Computed values

Within hybrid DFT (HSE06), Li7AgO4 (lithium silver oxide) (P-43m) is found to have a calculated energy gap of 4.06 eV.

Within hybrid DFT (HSE06), Ag2HgGeS4 (I-42m) is found to have a calculated energy gap of 1.27 eV.

Within rVV10, Y2RuNi3 (R-3m) is found to have a calculated energy gap of 0.00 eV.

Within GW (G0W0 from r²SCAN), TiSi2C3 (P3m1) (-1% uniaxial strain along [0001]) is found to have a calculated energy gap of 1.86 eV.

Within HISS, intermetallic Mo5RuPtAl (Pmm2) is found to have a calculated energy gap of 0.00 eV.

Within DFT (LDA), Si2Se3 (R-3m) is found to have a calculated energy gap of 0.00 eV.

Within hybrid DFT (HSE06), ordered Co5Si0.5Ge0.5 (C2/m) is found to have a calculated energy gap of 0.00 eV.

Within BEEF-vdW, intermetallic Ta4NiCo (I422) (+1% uniaxial strain along [001]) is found to have a calculated energy gap of 0.00 eV.

BaPb2SnTe4 (barium lead tin telluride) (P4/mmm) was studied in mBEEF, where its calculated energy gap equals 0.84 eV.

Within DFT-PBEsol, Ta3N5 (Cmcm) is found to have a calculated energy gap of 1.15 eV.

Within hybrid DFT (HSE06), CuTaO3 (copper tantalum oxide) (C2/m) is found to have a calculated energy gap of 2.89 eV. In the lab, CuTaO3 (R-3c) shows a band gap of 2.23 eV (powder, diffuse reflectance).

Within hybrid DFT (HSE06), intermetallic Y2Mn2Ga (Cmmm) is found to have a calculated energy gap of 0.00 eV.